Calculated properties

With r²SCAN, we obtain for BaPtSi3 (I4mm, No. 107) an atomic volume of 19.7 A^3/atom. With r²SCAN, we obtain for Sc2PdSi2 (C2/m, No. 12) (+2.4% uniaxial strain along [001]) an atomic volume of 17.5 A^3/atom. With r²SCAN, we obtain for HfCr2N (Amm2, No. 38) (remark: doubtful) an atomic volume of 14.3 A^3/atom. With SevenNet-0 (machine-learned potential), we obtain for RuGaO3 (R-3, No. 148) an atomic volume of 10.4 A^3/atom. With SevenNet-l3i5 (machine-learned potential), we obtain for ordered Hf0.5Ti0.5MoO5 (P-1, No. 2) an atomic volume of 16.6 A^3/atom. In the lab, Cu2ZnSnS4 (I-4) shows a volume of 20.02 Å³/atom (293 K, diffraction). Calculations on wurtzstannite Cu2ZnSnS4 with GAM yield an atomic volume of 21.3 A^3/atom. In the lab, Cr2N (P-31m) shows a volume of 9.97 Å³/atom (diffraction). Calculations on β-Cr2N (P-31m, No. 162) with r²SCAN yield an atomic volume of 9.6 A^3/atom. Experimentally, unstrained NbS (P-6m2) has a volume of 15.55 Å³/atom (diffraction). Calculations on NbS (P-6m2) (+1.5% uniaxial strain along [1-100]) with SCAN+rVV10 yield an atomic volume of 15.5 A^3/atom. Calculations on Rb2HgF6 (Fm-3m, No. 225) (-0.8% uniaxial strain along [001]) with r²SCAN yield an atomic volume of 17.8 A^3/atom. Calculations on ScSb3Se4Te2 (Cm, No. 8) (-1% uniaxial strain along [010]) with rev-vdW-DF2 yield an atomic volume of 28.5 A^3/atom. In experiments on YAsO4 (I41/amd), the volume is 12.40 Å³/atom (diffraction). Calculations on YAsO4 (P21/c) with r²SCAN yield an atomic volume of 11.0 A^3/atom. With LDA, we obtain for XeF2 (I4/mmm, No. 139) an atomic volume of 18.4 A^3/atom. With PBEsol, we obtain for Ni2CoSn (F-43m) an atomic volume of 12.5 A^3/atom. With PET-OMat-S (machine-learned potential), we obtain for Ru3Cu2Si5 (R-3m, No. 166) an atomic volume of 12.8 A^3/atom. Calculations on Ba2ScTaO6 (P4/mmm, No. 123) with r²SCAN yield an atomic volume of 14.1 A^3/atom. Calculations on CrRuIrGa (R3m, No. 160) (-1% uniaxial strain along [1-100]) with PET-OMat-S (machine-learned potential) yield an atomic volume of 13.7 A^3/atom. With HISS, we obtain for SnGeSi (P-3m1) an atomic volume of 25.2 A^3/atom. With WC, we obtain for Sn5SSe4 (C2/m) (at 6 GPa) an atomic volume of 23.6 A^3/atom. Calculations on Hf2PtGe (P21/m, No. 11) (+1% biaxial strain in the (001) plane) with PBEsol yield an atomic volume of 18.6 A^3/atom. Calculations on CuAg (Pmma, No. 51) with r2SCAN-L yield an atomic volume of 14.8 A^3/atom. Calculations on Sr2ZrPd3Sb4 (P-4m2, No. 115) with PBEsol yield an atomic volume of 23.9 A^3/atom. Calculations on GdCoGe3 (Pmn21, No. 31) with r²SCAN yield an atomic volume of 18.1 A^3/atom. Calculations on Ta4AlGe (I422, No. 97) with r2SCAN+SOC yield an atomic volume of 16.8 A^3/atom. Calculations on Mg2RhCuO6 (R3, No. 146) with r²SCAN yield an atomic volume of 9.9 A^3/atom.